DFT results

Calculations on Pb2SnO4 [P42/mbc] with DFT-r2SCAN yield a cell volume per atom of 17.6 Å^3/atom.

Calculations on the (112) surface of ThNiAuGaAl [P4/nmm] with DFT-r2SCAN yield a r²SCAN adsorption energy E_ads of molecularly adsorbed NH3 of -1.14 eV.

Calculations on GeMoO5 [P4/n] with r2SCAN+U+rVV10 yield an enthalpy of formation of -1.84 eV atom⁻¹.

With DFT-r2SCAN, we obtain for Nb4Os4SnSb3 [P-43m] a shear modulus G of 74 GPa and an E-modulus of 197 GPa.

Calculations on LiFePt2 [P4/mmm] with DFT-r2SCAN yield a cell volume per atom of 13.5 Å^3/atom.

Calculations on Ga3F8 [C2/m] with DFT-r2SCAN yield a net magnetic moment μ of 0.00 μ_B/atom.

With r2SCAN with spin-orbit coupling, we obtain for Li6Cd2ZnSi3Se12 [Pmn21, orthorhombic] a VBM spin splitting (r2SCAN) of 0.000 meV, a VBM k-linear spin-splitting strength (r2SCAN+SOC) of 0.13 eV Å, a r2SCAN Rashba fraction of the VBM spin texture of 13 %, a fraction of the valence-band-edge spin texture along a single axis (r2SCAN) of 83 % and an overall uniaxial spin fraction at the valence band maximum in r²SCAN of 78 %.

Calculations on FeSn4 [P4/mmm, tetragonal] with DFT-r2SCAN yield a net magnetic moment μ of 0.00 μ_B/atom.

Calculations on ThTe4(001) surface [P4/nbm, tetragonal] with r2SCAN+rVV10 yield a VBM depth below vacuum of 5.43 eV.

With DFT-r2SCAN, we obtain for ordered Mg0.25Cd0.75O [Cmmm, orthorhombic] a cell volume per atom of 12.2 Å^3/atom.

With DFT-r2SCAN, we obtain for ternary skutterudite Rh2Ge3Se3 [R-3, rhombohedral] a net magnetic moment μ of 0.00 μ_B/atom.

Calculations on Y3Ru4Al12 [P63/mmc] with DFT-r2SCAN yield a cell volume per atom of 16.7 Å^3/atom.

Calculations on Na2O2 [P-62m, hexagonal] with DFT-r2SCAN yield a net magnetic moment μ of 0.00 μ_B/atom.

Calculations on Cs3Ta2As4O12Cl [P-3, trigonal] with DFT-HSE06 yield a calculated band gap E_g of 4.43 eV.

Calculations on a (001)-oriented surface of β-NbO(PO4) [Pnma, orthorhombic] with DFT-r2SCAN yield a surface energy σ of 0.65 J m⁻².

Calculations on Li4Ir7As6(211) surface [Im-3m, cubic] with DFT-r2SCAN (remark: on (211), C next to Ir, H to Ir and Li) yield an adsorption energy ΔE_ads of CH4 dissociated into neighboring fragments, calculated with r2SCAN of -0.22 eV.

With DFT-PBEsol, we obtain for CaIrB [P42/mmc, tetragonal] a net magnetic moment μ of 0.00 μ_B/atom.

Calculations on Sr2Pa2O7 [Fd-3m, cubic] with DFT-r2SCAN yield a mass density of 6.81 g cm⁻³, a decomposition energy ΔE_d (compound minus competing phases) of 58 meV/atom and a crystal binding energy relative to isolated atoms of 6.95 eV atom⁻¹.

Calculations on LaCoO3 [P21/m] with r2SCAN+U yield a calculated band gap E_g of 2.59 eV. Experiment gives LaCoO3 (R-3c) a band gap of 0.3 eV (at an unstated temperature, by optical conductivity).

With DFT-r2SCAN, we obtain for LiHf3N4(110) surface [Pm-3m, cubic] a WF of 2.80 eV.

With PBEsol, at the ground state's structure, we obtain for Gd(C2H3O2)2(HCO2)·2H2O [P21/m] a predicted Ce³⁺ 5d level position below the host CBM of 0.58 eV.

Calculations on ScMoB4 [Pbam, orthorhombic] with DFT-r2SCAN yield a cell volume per atom of 9.9 Å^3/atom.

With G0W0 from r2SCAN, we obtain for CsAl5Sb4Te2 [I-4m2] a calculated QP gap at the G0W0 level of 2.12 eV.

With r2SCAN+U, we obtain for the (10-1) surface of Ti2O3 [C2/c] (on: cation) an energy change upon H2O adsorption on a metal or metalloid ion of -1.09 eV, an energy change upon NH3 adsorption on a metal or metalloid ion of -1.19 eV and an E_ads(H2O) − E_ads(NH3) on a metal or metalloid ion of 0.09 eV.

With DFT-HSE06, we obtain for Lu3ScCr6O24 [C2, monoclinic] a calculated band gap E_g of 3.23 eV.

With r2SCAN0, we obtain for BiMg16Si7O31F [Cm, monoclinic] a net magnetic moment μ of 0.00 μ_B/atom.

Calculations on Ni16CuSn4PTeSe(001) surface [I4mm, tetragonal] with DFT-r2SCAN yield a surface energy σ of 0.30 J m⁻².

Calculations on Sr3Nb6Cl2F18 [P-3m1, trigonal] with DFT-r2SCAN yield a mass density of 4.32 g cm⁻³ and a decomposition energy ΔE_d (compound minus competing phases) of 33 meV/atom.

With DFT-HSE06, we obtain for Ba2XeO6 [P-3m1, trigonal] a calculated minimum direct energy gap of 3.78 eV and a calculated band-gap energy (incl. SOC) of 3.74 eV.

Calculations on Sc4ZrN4 [C2/m] with DFT-r2SCAN yield a shear modulus G of 134 GPa and an E-modulus of 320 GPa.

With r2SCAN+U, we obtain for Ag8Mn7PoF48 [P1, triclinic] (remark: the magnetic order is undecided) a largest atomic magnetic moment of 2.48 μB, a magnetisation μ_0M of 0.00 T and a ferromagnetic stabilization energy relative to the lowest competing magnetic order of -3 meV per magnetic atom.

Calculations on CuAlO2 [P41212, tetragonal] with DFT-r2SCAN yield a shear modulus G of 28 GPa and an E-modulus of 76 GPa.